First-principles data

MgBi2SnO6 in #8 by HSE => calculated Eg (direct) 4.300 eV
MgCd2HgS4 in P3m1 by GGA-PBEsol => mean atomic volume 24 A^3/atom
Sr2FeSb2O8 in #12 by PBE+U => formation energy per atom -2.2 eV per atom
Ge7C in #156 by GFN1-xTB (tight binding) => lowest optical-branch frequency at the BZ center (negative for an imaginary mode) 35.44 1/cm
Li2RhPtGa4 in #166, +2% biaxial strain in the (0001) plane by r²SCAN => electronic density of states near the Fermi level (within about 0.2 eV) 0.328 states/eV per atom, ΔE vs. the undeformed cell 7.752 meV atom⁻¹, mean biaxial stress (tension positive) 4.300 GPa
TaNbN2 in P-6m2, at 12 GPa by DFT-LDA => calculated VBM–CBM gap 0.0 eV
FeCoPd2 in #65 by GGA-PBE => mean atomic volume 14 A^3/atom
Lu2InGaO6 in #187 by GGA-PBEsol (remark: doubtful) => calculated VBM–CBM gap 2.0 eV
PtCu3 in #221 by EAM (force field) => lowest optical-branch frequency at the BZ center (negative for an imaginary mode) 143.0 1/cm
GeTiO3 in #99 by PW91 => calculated Eg (direct) 2.678 eV
L12 Pt3Pb in #221 by r²SCAN => N(EF) 0.294 states/eV per atom, average vF 2.885 10⁵ m/s
ordered WS0.5Se1.5 in #164, at 0.5 GPa by PBE+D3(BJ) => volume change -0.934 %
BeBr2 in Ibam, -2.4% uniaxial strain along [001] by PET-OMat-S+D3(BJ) (machine-learned potential) => mean atomic volume 26 A^3/atom; vs experimental value: unstrained BeBr2 (Ibam): volume 26.77 Å³/atom (diffraction)
Pb2ZrTiO6 in #123, started as P4/mmm by MACE-MPA-0 (machine-learned potential) => mean atomic volume 14 A^3/atom
B2 CoGa in #221 by WC => electronic density of states near the Fermi level (within about 0.2 eV) 0.707 states/eV per atom, average vF 2.475 10⁵ m/s
La2RuAlO6 in #87, -2.4% uniaxial strain along [001] by GGA-PBE => mean atomic volume 12 A^3/atom